Calculated properties

Crystal & Space group & System & Functional & Calculated Eg^dir [eV] & expt. \\
\hline
hexagonal ZnTe & P6_3mc & -2.4% biaxial strain parallel to (0001) & GLLB-SC & 2.115 & ZnTe (P63mc): band gap 2.3 eV (nanostructure, micro-photoluminescence of single nanowires at room temperature) \\
CdCl2 & Pnnm & lattice parameters set to CaCl2 values & GLLB-SC & 4.292 & unstrained CdCl2 (R-3m): band gap 6.4 eV (single crystal, near-normal-incidence reflectance) \\
α-MgH2 & - & ε_[110] = -0.5%, uniaxial & PBE0 & 6.516 & - \\
LiF & - & - & HSE06 hybrid DFT & 11.60 & band gap 13.6 eV (direct, at zone centre) \\
AlAs & - & under 6 GPa & GW (G₀W₀@PBE) & 3.592 & AlAs (F-43m) at ambient pressure: smallest direct gap 3.02 eV (at room temperature) \\
GaBAs2 & P-4m2 & - & DFT (PBEsol) & 0.589 & - \\
half-Heusler LiZnAs & - & - & GW (G₀W₀@PBE) & 1.420 & band gap 1.5 eV (direct) \\
HfSiC2 & P-4m2 & -0.75% biaxial strain parallel to (001) & LAK & 0.152 & - \\
inverse perovskite K3AuO & - & -0.5% biaxial strain parallel to (001) & mBJ & 1.771 & - \\
Ag2PtCl6 & Fm-3m & - & HSE06@PBE & 2.736 & - \\
BN & F-43m & +1% biaxial strain in the (111) plane & HSE06@PBE & 10.40 & BN (hexagonal (h-BN), P63/mmc): smallest direct gap 6.4 eV (film, 300 K, photocurrent spectroscopy) \\
rock-salt RbF & Fm-3m & at 2 GPa & HSE06@PBE & 8.280 & RbF (Fm-3m) at ambient pressure: band gap 10.4 eV \\
ordered Mg0.5Zn0.5O & R-3m & - & DFT (PBEsol) & 2.928 & Mg0.5Zn0.5O (alloy, P63mc): band gap 4.5 eV (film) \\
elpasolite Cs2AgInCl6 & - & - & DFT-LDA & 0.602 & - \\
MgCN2 & R-3m & - & HSE06@PBE & 5.864 & - \\
InGaAl2N4 & I-4 & - & PBE0@PBE & 3.899 & - \\